Simulation summary

r2SCAN gives Ca3AsSe in No. 156 (spin-orbit: if heavy) a resistivity at 300 K of a square wire 8 nm wide in r2SCAN, with any correction for spin-orbit coupling of 140.4 μΩ cm.
r²SCANh predicts that BeZnP4 in No. 76 has a volume of 18.0 Å³/atom.
r²SCAN+rVV10 predicts that CrBS3 in No. 167 (temperature: 300) has a share of the heat-carrying phonons' scattering that is by four-phonon collisions at 300 K by the Boltzmann equation in r2SCAN of 7.3 % and a free path beyond which half of the heat is carried at 300 K by the Boltzmann equation in r2SCAN of 41.5 nm.
r²SCAN+rVV10 predicts that Cs5RbO in No. 71 has a formation energy of -0.51 eV/atom.
r²SCAN+U gives Y2Cu2O5 in No. 59 a largest atomic moment of 0.61 μB, a magnetisation of 0.00 T and a lead of parallel spins over the best other order of -62 meV per magnetic atom.
r2SCAN gives RuPdAl2 in No. 123 a bulk modulus of 202 GPa.
HSE06 gives LiZrNiIn in No. 216 a computed band gap of 0.84 eV.
r²SCAN, from the Fermi surface predicts that Sc3S4 in No. 12 has a mean plasma frequency of 3.15 eV.
In experiments on Mo2N (I41/amd), the volume is 11.76 Å³/atom (diffraction). rev-vdW-DF2 gives dimolybdenum nitride in No. 166 a volume of 11.9 Å³/atom.
Boltzmann equation in r²SCAN+rVV10 predicts that Cs2TlInSb2 in No. 2 (temperature: 300) has a mean lattice thermal conductivity in r2SCAN with dispersion forces at 300 K of 0.58 W/(m K), a lattice thermal conductivity in its worst direction at 300 K by the Boltzmann equation in r2SCAN of 0.50 W/(m K), a ratio of the best direction's lattice thermal conductivity to the worst's at 300 K by the Boltzmann equation in r2SCAN of 1.36, a mean width of the phonons, as a share of their frequency, at 300 K by the Boltzmann equation in r2SCAN of 2.93 % and a share of the lattice thermal conductivity that is tunnelling between modes at 300 K by the Boltzmann equation in r2SCAN of 13.76 %.
HSE06+D3 predicts that CsCdAlAs2 in No. 62 has a computed band gap of 0.87 eV.
r2SCAN predicts that Mg4SiAs(100) in No. 65 (remark: perhaps lowered by a distortion) has a surface energy of 0.51 J/m2.
r2SCAN gives Li2PtGe3 in P63/mmc a volume of 16.5 Å³/atom.
Boltzmann transport at a constant relaxation time (r²SCAN's bands fitted to HSE06's, with spin-orbit coupling) predicts that tungsten silicide in No. 66 has a complexity factor with 10²⁰ holes per cm³ at 600 K of 1.5.
r2SCAN predicts that MgBeGeSiN4 in Pc has a shear modulus of 125 GPa and a Young's modulus of 308 GPa.
r²SCAN+U predicts that Cu2Ta4O11 in No. 15 has an energy above competing phases of 24 meV/atom.